DFT results

rhombohedral PbMnAs₂ (R3m), at 4 GPa | DFT-PBE | net spin moment: 0.89 μB per atom
SnMoS4 (P-6m2), -0.75% biaxial strain in the (0001) plane | PBE+D3(BJ) | cell volume per atom: 19.2 Å³ per atom
SnGe (P63/mmc) | DFT (r2SCAN) | cell volume per atom: 24.1 Å³ per atom
rhombohedral Cs₄AlNbBr₁₂ (R3̄m) | DFT-PBE | E_form: -1.48 eV atom⁻¹
monoclinic TaPt₃Se₈ (P2/m), under biaxial strain of +3.6% in the (100) plane | PBE+D3(BJ) (remark: doubtful: the average over energy may be far from the value at the Fermi level itself, and can even change the other way) | D(E) averaged from about 0.4 eV below to about 0.4 eV above EF: 0.398 states/eV per atom
tetragonal Ba₂FeNbO₆ (P4/mmm), under biaxial strain of +1.5% in the (001) plane | DFT-PBEsol (remark: not the ground state) | unit cell dimension a: 4.051 angstrom | lattice constant c: 8.127 angstrom | crystallographic density Dx: 6.466 g/cc | ⟨dNN⟩: 2.147 angstrom | shortest Fe–neighbor distance in the first coordination shell: 2.026 angstrom | first-shell Fe bond distance (max.): 2.119 angstrom
trigonal MnZn₄S₅ (P3m1), under biaxial strain of -0.8% in the (112̄0) plane | DFT-PBE | net spin moment: 0.50 μB per atom
SrMn2As2 (P-3m1) | hybrid DFT (HSE06) | maximum local spin moment: 4.192 Bohr magnetons [lab value: ordered moment = 3.6 μB (trigonal CaAl2Si2-type, for Mn, neutron diffraction)]
NbMoAl4 (F222) | DFT (LDA) | computed E_gap: 0.00 eV
tetragonal MnFePt₆ (P4/mmm) | PET-OMat-S (machine-learned potential) | Voigt–Reuss–Hill shear modulus: 77.51 GPa | polycrystalline Young's modulus (Hill): 205.2 GPa | elastic stiffness coefficient c11: 263.0 GPa | elastic stiffness coefficient c12: 160.9 GPa | elastic stiffness coefficient c13: 159.2 GPa | elastic stiffness coefficient c33: 262.2 GPa
tetragonal BaFeSnTe₄ (I4̄) | DFT-PBE | E_form: -0.46 eV atom⁻¹
monoclinic CaMn₂Si₄O₁₂ (C2) | HSE03 (remark: doubtful: differences from other cells or methods may come from unequal k-meshes, smearings or other settings) | maximum local spin moment: 3.330 Bohr magnetons
rhombohedral ordered In₀.₅Ga₁.₅O₃ (R3), +3% biaxial (0001) strain at constant perpendicular cell length | DFT (LDA) | electron effective mass: 0.18 mₑ
tetragonal Ta (I4/mmm) | EAM (force field) | cell volume per atom: 17.4 Å³ per atom [lab value: Ta (P-421m): volume = 18.41 Å³/atom (diffraction)]
LuGaO3 (C2/m) | DFT-PBE | cell volume per atom: 12.5 Å³ per atom
orthorhombic NaY₂CuS₄ (Cmcm), uniaxial strain ε = -0.75% along [001] | PBE0 | computed E_gap: 2.55 eV
orthorhombic Ba₂YInSe₅ (Cmc2₁), +1% biaxial (001) strain at constant perpendicular cell length | HSE06@PBE | computed E_gap: 1.97 eV [lab value: unstrained Ba2YInSe5 (Cmc21): band gap = 2.31 eV (powder, diffuse reflectance)]
cubic ordered Mg₀.₇₅Zn₀.₂₅O (Pm3̄m) | LDA+U | cell volume per atom: 9.1 Å³ per atom
Al5N4As (I-4) | DFT-PBE | computed smallest valence-to-conduction band gap at the same k-point: 1.872 eV
tetragonal Li₃SbO₄ (I4/mmm) | DFT-PBEsol | cell volume per atom: 9.2 Å³ per atom [lab value: Li3SbO4 (P2/c): volume = 9.49 Å³/atom (293 K, diffraction)]
tetragonal LiSbS₂ (P4/mmm) | PET-MAD-S 1.6 (machine-learned potential) | E_form: -0.72 eV atom⁻¹
epsilon-Fe₃N | DFT-PBE | net spin moment: 1.54 μB per atom [lab value: saturation moment per atom = 1.5 μB (spontaneous magnetisation)]
tetragonal perovskite BaTiO₃ | LAK | cell volume per atom: 13.5 Å³ per atom [lab value: volume = 12.85 Å³/atom (diffraction)]
trigonal ordered WS₁.₅Te₀.₅ (P3̄m1), P3m1 ordering, 5% unlike pairs | DFT (r2SCAN) | computed E_gap: 0.39 eV
CoRh4Al5 (P4/m), at 10 GPa | DFT-PBE | computed E_gap: 0.00 eV
hexagonal MoReP₂Cl₂ (P6̄m2), at 1 GPa | PBE+D3(BJ) | cell volume per atom: 16.2 Å³ per atom
rhombohedral Bi₂SeTe₂ (R3m) | DFT (LDA) (remark: doubtful: it includes the strain energy of another functional's geometry) | E_form: -0.25 eV atom⁻¹ [lab value: Bi2SeTe2 (R-3m): formation enthalpy = -112 kJ/mol]
Na2LiSbO4 (P-6m2) | DFT-PBEsol | unit cell dimension a: 3.602 angstrom | lattice constant c: 9.233 angstrom | crystallographic density Dx: 3.820 g/cc | ⟨dNN⟩: 2.066 angstrom | shortest Sb–neighbor distance in the first coordination shell: 1.871 angstrom | first-shell Sb bond distance (max.): 2.080 angstrom
tetragonal Li₃PS₄ (I4̄2m) | PET-OMat-S (machine-learned potential) (remark: without LO-TO splitting) | highest optical phonon frequency at Γ: 518 1/cm
Sr2HfRuO6 (P4/mbm) | DFT (r2SCAN) | D(E) averaged from about 0.4 eV below to about 0.4 eV above EF: 0.179 states/eV per atom | spin polarization near EF: -91.11 % | maximum local spin moment: 1.174 Bohr magnetons
monoclinic Y₂HfSiO₇ (Cm) | MACE-MPA-0 (machine-learned potential) | lowest q = 0 optical phonon frequency ν_opt (minus sign if imaginary): 89.54 1/cm
rutile TaO2 (P42/mnm) | DFT-PBE | crystallographic density Dx: 9.843 g/cc | ⟨dNN⟩: 2.026 angstrom | unit cell dimension a: 4.989 angstrom | lattice constant c: 2.887 angstrom | Ta-site bond length averaged over the 6 nearest neighbours: 2.064 angstrom [lab value: density = 10 g/cm³ (tetragonal, 298 K), a = 4.709, c = 3.065 Å (tetragonal)]